{"compound": "GaMgY", "space_group": "P-62m", "method": "PBE", "shear modulus [GPa]": 48, "Young's modulus [GPa]": 114}
{"compound": "Yb2Ca2Sb2O", "space_group": "I4/mmm", "method": "r2SCAN+rVV10", "shear modulus [GPa]": 39, "Young's modulus [GPa]": 96}
{"compound": "AlNiCoSi", "space_group": "P2_1", "method": "r2SCAN", "shear modulus [GPa]": 113, "Young's modulus [GPa]": 285}
{"compound": "V3SiB4", "space_group": "R-3m", "method": "r2SCAN", "shear modulus [GPa]": 131.5, "Young's modulus [GPa]": 331}
{"compound": "Co2TaB4", "space_group": "P-4m2", "method": "r2SCAN", "shear modulus [GPa]": 199, "Young's modulus [GPa]": 493}
{"compound": "TiPdS2", "space_group": "R-3m", "method": "r2SCAN", "shear modulus [GPa]": 30, "Young's modulus [GPa]": 80}
{"compound": "Ni4Sc3Si4", "space_group": "Immm", "method": "PBE", "shear modulus [GPa]": 91, "Young's modulus [GPa]": 226}
{"compound": "Be2Zr2S", "space_group": "P-6m2", "method": "r2SCAN", "shear modulus [GPa]": 73, "Young's modulus [GPa]": 184}
{"compound": "InAuTe2", "space_group": "P4_2/mbc", "method": "r2SCAN+rVV10", "shear modulus [GPa]": 16, "Young's modulus [GPa]": 40}
{"compound": "NbCrSi", "space_group": "P-62m", "system": "no spin", "method": "r2SCAN", "shear modulus [GPa]": 126, "Young's modulus [GPa]": 318}
{"compound": "Ta3BAs2", "space_group": "P6_3/mmc", "method": "PBE", "shear modulus [GPa]": 129.1, "Young's modulus [GPa]": 316}
{"compound": "Au3Ho", "space_group": "I4/mmm", "method": "PBE", "shear modulus [GPa]": 23.2, "Young's modulus [GPa]": 65}
{"compound": "Al3CoLa", "space_group": "I4mm", "method": "r2SCAN", "shear modulus [GPa]": 49, "Young's modulus [GPa]": 123}
{"compound": "AuAgGd", "space_group": "Imm2", "method": "r2SCAN", "shear modulus [GPa]": 18, "Young's modulus [GPa]": 50}
{"compound": "W4TaGe4", "space_group": "I4/m", "method": "r2SCAN", "shear modulus [GPa]": 103, "Young's modulus [GPa]": 258}
{"compound": "defect chalcopyrite Ga2ZnS4", "method": "r2SCAN", "shear modulus [GPa]": 31.9, "Young's modulus [GPa]": 79}
{"compound": "LiAl2SbO6", "space_group": "R3", "method": "r2SCAN", "shear modulus [GPa]": 117, "Young's modulus [GPa]": 289}
{"compound": "Ga2Pd3", "space_group": "Pnma", "method": "PBE", "shear modulus [GPa]": 34.2, "Young's modulus [GPa]": 93}
{"compound": "In4IrMgLa", "space_group": "P4/mmm", "method": "r2SCAN", "shear modulus [GPa]": 45.4, "Young's modulus [GPa]": 113}
{"compound": "NdCrO4", "space_group": "I41/amd", "method": "PBE", "shear modulus [GPa]": 38, "Young's modulus [GPa]": 101}
{"compound": "Mn2Hf3", "space_group": "I4/mmm", "method": "r2SCAN", "shear modulus [GPa]": 49, "Young's modulus [GPa]": 122}
{"compound": "antiperovskite CdNi3C", "space_group": "Pm-3m", "method": "r2SCAN", "shear modulus [GPa]": 63, "Young's modulus [GPa]": 172}
{"compound": "TbB2C", "space_group": "Pbam", "method": "PBE", "shear modulus [GPa]": 140, "Young's modulus [GPa]": 333}
{"compound": "Na2SeO4", "space_group": "Fddd", "method": "PBE", "shear modulus [GPa]": 19.6, "Young's modulus [GPa]": 50}
{"compound": "B27-TiB", "method": "r2SCAN", "shear modulus [GPa]": 202, "Young's modulus [GPa]": 462, "experiment": "Young's modulus 467 GPa"}
{"compound": "ilmenite TiFeO3", "method": "r2SCAN", "shear modulus [GPa]": 71, "Young's modulus [GPa]": 190}
{"compound": "CaCu5-type Fe5Y", "space_group": "P6/mmm", "method": "r2SCAN", "shear modulus [GPa]": 60, "Young's modulus [GPa]": 155}
{"compound": "Pb5Hg7Pt2Rh4", "space_group": "Cm", "method": "r2SCAN+rVV10", "shear modulus [GPa]": 33, "Young's modulus [GPa]": 88}
{"compound": "V6SeS11", "space_group": "Pm", "method": "r2SCAN+rVV10", "shear modulus [GPa]": 30, "Young's modulus [GPa]": 72}
{"compound": "LuPbLiO4", "space_group": "Cc", "method": "r2SCAN", "shear modulus [GPa]": 56, "Young's modulus [GPa]": 142}
{"compound": "Bi2Te3", "space_group": "P6_3/mmc", "system": "nonmagnetic calculation", "method": "r2SCAN+rVV10", "shear modulus [GPa]": 13, "Young's modulus [GPa]": 34, "experiment": "Bi2Te3 (R-3m): shear modulus 18 GPa (polycrystal, 300 K, resonant ultrasound), Young's modulus 47 GPa (polycrystal, 300 K, resonant ultrasound)"}
{"compound": "Zr4Sb2H", "space_group": "I4mm", "method": "r2SCAN", "shear modulus [GPa]": 38, "Young's modulus [GPa]": 104}